DFT results

Ca2CuFeO3S in P4/nmm by r²SCAN => largest spin magnetic moment in an atom-centered sphere 3.59 μ_B [experimental value: Ca2CuFeO3S (P-42m): ordered moment = 3.78 μB (for Fe, 8 K, neutron powder diffraction)]
Ni9ZnAs2 in I4/mmm by r²SCAN => largest spin magnetic moment in an atom-centered sphere 0.76 μ_B
Cr3Pd13 in Amm2 by r²SCAN => largest spin magnetic moment in an atom-centered sphere 3.26 μ_B
CdV2O4 in I41/a by r2SCAN+U => largest spin magnetic moment in an atom-centered sphere 1.54 μ_B, ΔE (lowest non-altermagnetic order minus lowest altermagnetic order) -3.2 meV per magnetic atom [experimental value: CdV2O4 (I41/amd): ordered moment = 1.19 μB (powder, for V)]
TaNb2Fe in I4/mmm by r²SCAN => largest spin magnetic moment in an atom-centered sphere 1.97 μ_B
Ba3MgPu2O9 in P-3m1 by r2SCAN+U => largest spin magnetic moment in an atom-centered sphere 2.74 μ_B, ΔE (lowest non-altermagnetic order minus lowest altermagnetic order) -0.2 meV per magnetic atom
L21 Rh2MnAl by r²SCAN => largest spin magnetic moment in an atom-centered sphere 3.88 μ_B
Ti2FeRhSb2 in R3m by r²SCAN => largest spin magnetic moment in an atom-centered sphere 1.93 μ_B
Cu2PdO4 in C2/m by r2SCAN+U => largest spin magnetic moment in an atom-centered sphere 0.64 μ_B
WOCl3 (tungsten(V) oxytrichloride) in P4_2/mnm by r2SCAN+U+rVV10 => largest spin magnetic moment in an atom-centered sphere 0.40 μ_B, mean spin-splitting energy over the uppermost 1 eV of the occupied bands 0.008 eV, splitting between spin-up and spin-down bands averaged over the bottom 1 eV of empty states 0.002 eV, ΔE (lowest non-altermagnetic order minus lowest altermagnetic order) 0.3 meV per magnetic atom
Ba3MgRh2O9 in P6_3/mmc by r²SCAN => largest spin magnetic moment in an atom-centered sphere 0.80 μ_B, ΔE (lowest non-altermagnetic order minus lowest altermagnetic order) -32 meV per magnetic atom
Ba2FeInO5 in Cmc21 by r2SCAN+U => largest spin magnetic moment in an atom-centered sphere 3.67 μ_B, ΔE (lowest non-altermagnetic order minus lowest altermagnetic order) -75 meV per magnetic atom